PBEsol run on RhCo4RuMoTa (Amm2), +3% uniaxial deformation along [100] finished: mean atomic volume = 12 Å³/atom
TASK run on Pt2MnSe6 (C2/m), spin polarisation off finished: calculated energy gap = 0.0 eV
r2SCAN run on Cu2Sb-type manganese aluminum germanide (P4/nmm), under uniaxial strain of +1% in the [100] direction, other dimensions fixed finished: net magnetic moment μ = 0.8 μ_B/atom [experiment: MnAlGe (P4/nmm): net moment 0.567 μB/atom (extrapolated to 0 K, by magnetisation measurements, on a single crystal)]
PBEsol run on USrO4 (R-3m) finished: static k value = 20
PBEsol run on Ni2FeTa (Amm2) finished: near-Fermi-level density of states (DOS, window half-width ≈ 0.2 eV) = 0.715 states/eV per atom, degree of spin polarisation around EF = -51.90 %, largest atomic spin magnetic moment = 0.886 Bohr magnetons
HSE06 run on CoNi3 (I4/mmm), on the lattice of PtNi3 (remark: doubtful: the cell isn't fully relaxed) finished: net magnetic moment μ = 1.2 μ_B/atom [experiment: unstrained CoNi3 (Fm-3m): saturation moment per atom 0.9 μB (extrapolated to 0 K and infinite field, magnetic induction)]
PBEsol run on Mg6Ir2Ag (P-3m1) finished: E_form = -0.2 eV/atom
r2SCAN run on Nb3S (Pm-3n) finished: near-Fermi-level density of states (DOS, window half-width ≈ 0.2 eV) = 0.513 states/eV per atom
HSE06 run on Ga2InAlCu2Ag2Se4Te4 (C2), under biaxial strain of -1% in the (100) plane finished: calculated Eg^dir = 1.202 eV
PET-OMAD-S (machine-learned potential) run on TiZr3Se4 (Fdd2), under biaxial strain of -2.4% in the (100) plane finished: mean atomic volume = 18 Å³/atom
WC run on NiHf (R-3m) (remark: doubtful: it includes the strain energy of another functional's geometry) finished: ΔE relative to P31m = 284.9 meV/atom
AM05 run on Al2GaScN4 (Pm), Pm-type order, 62% pairs of dissimilar atoms (remark: doubtful: it includes the strain energy of another functional's geometry) finished: energy per atom referenced to the Pm-ordered phase with 46% unlike pairs = -16.41 meV/atom
GAM run on C7H10Se5 (P1) (remark: doubtful: it includes the strain energy of another functional's geometry) finished: E_form = 0.1 eV/atom
PBEsol run on NiFe6Ge (P4/mmm) (remark: doubtful) finished: c = 6.344 Å
vdW-DF2 run on In5N3As2 (C2) (remark: doubtful: it includes the strain energy of another functional's geometry) finished: E_form = 0.1 eV/atom
LAK run on Cu2Bi (P63/mmc) finished: near-Fermi-level density of states (DOS, window half-width ≈ 0.2 eV) = 0.353 states/eV per atom
LDA run on Bi2Si2O7 (C2/m) (remark: doubtful: it includes the strain energy of another functional's geometry) finished: E_form = -2.3 eV/atom
OFR2 run on Ga5N2PAs2 (R3m) finished: calculated energy gap = 0.0 eV
LDA run on SnPbSe3 (P4/mbm) finished: near-Fermi-level density of states (DOS, window half-width ≈ 0.2 eV) = 0.413 states/eV per atom
DD-r2SCANH run on NaC9H7O7 (P-1), under uniaxial strain of -1.5% in the [001] direction, other dimensions fixed finished: calculated energy gap = 6.2 eV
QSGW run on PtHfO4 (Cmmm) finished: calculated energy gap = 2.9 eV
PBEsol run on Al2Se3 (dialuminum triselenide) (Pna2_1), +0.8% uniaxial deformation along [100] finished: direction-averaged hole mass mh (harmonic mean) = 0.311 m₀, strain energy = 0.374 meV/atom, uniaxial stress (+ tensile, − compressive) = 0.746 GPa
EV93 run on MgCaGe2P4 (I-4) finished: calculated energy gap = 1.4 eV
HSE06 run on α-nickel(II) molybdate finished: mean atomic volume = 12 Å³/atom
PBEsol run on Cu (Fm-3m), +3% uniaxial strain along [001] finished: mean atomic volume = 12 Å³/atom [experiment: unstrained Cu (Fm-3m): volume 11.60 Å³/atom (diffraction)]
SevenNet-l3i5 (machine-learned potential) run on Ga2Mo2C (P6_3/mmc), -1.6% uniaxial deformation along [0001] finished: mean atomic volume = 15 Å³/atom
PET-MAD-S 1.6+D3(BJ) (machine-learned potential) run on C14H4F6N4 (P-1) finished: mean atomic volume = 11 Å³/atom [experiment: volume 11.05 Å³/atom (100 K, diffraction)]
vdW-DF3-opt2 run on AlNi12P3 (P4/mmm) finished: calculated energy gap = 0.0 eV
r2SCAN-L run on perovskite BiSrO3 (remark: doubtful) finished: direction-averaged hole mass mh (harmonic mean) = 1.022 m₀
r2SCAN run on Sn2CdNa6 (C2/m) finished: calculated energy gap = 0.0 eV
r2SCAN run on Ti5Co4Nb (P4/mmm), at a pressure of 3 GPa finished: volumetric strain = -1.823 %
optB86b-vdW run on NpGa3 (P4/mmm), +2.25% uniaxial strain along [110], other dimensions held (remark: not the ground state) finished: net magnetic moment μ = 0.0 μ_B/atom